DFT results

Formula & Space group & Case & Method & Result & lab value \\
\hline
LiAg$_2$PSe$_4$ & No. 82 & on the lattice of LiAg2SbSe4 & SOGGA & theoretical smallest direct gap 0.913 eV & - \\
Sr2GeO2Se2 & C2/m & on the lattice of Sr2GeO2S2 & DFT (PBEsol) & theoretical smallest direct gap 1.681 eV & - \\
Tl3WO3F3 & R3 & - & HSE06 hybrid DFT & theoretical smallest direct gap 4.986 eV; hole mass (harmonic mean over directions) 1.041 m_e & - \\
HgI$_2$ & No. 166 & - & GW (G0W0@r2SCAN) & theoretical smallest direct gap 2.121 eV & HgI2 (tetragonal, P42/nmc): band gap 2.2 eV \\
SiO$_2$ & No. 180 & -1.2% uniaxial strain along [0001] & M05-2X & theoretical smallest direct gap 10.98 eV & unstrained SiO2 (P42/mnm): optical gap 8.75 eV (single crystal, 290 K, optical absorption threshold) \\
Ga$_5$P$_3$As$_2$ & No. 5 & -3% biaxial strain in the (010) plane, other dimensions held & HSE06@PBE & theoretical smallest direct gap 2.443 eV & GaP0.6As0.4 (alloy, F-43m): smallest direct gap 2.16 eV (polycrystal, 1e+17 carriers per cm³, 300 K, electroreflectance) \\
C4H9NO4Se & Pc & - & DFT-LDA & theoretical smallest direct gap 3.872 eV & - \\
KNaSrCaI6 & R3 & - & HSE06 hybrid DFT & theoretical smallest direct gap 5.205 eV & - \\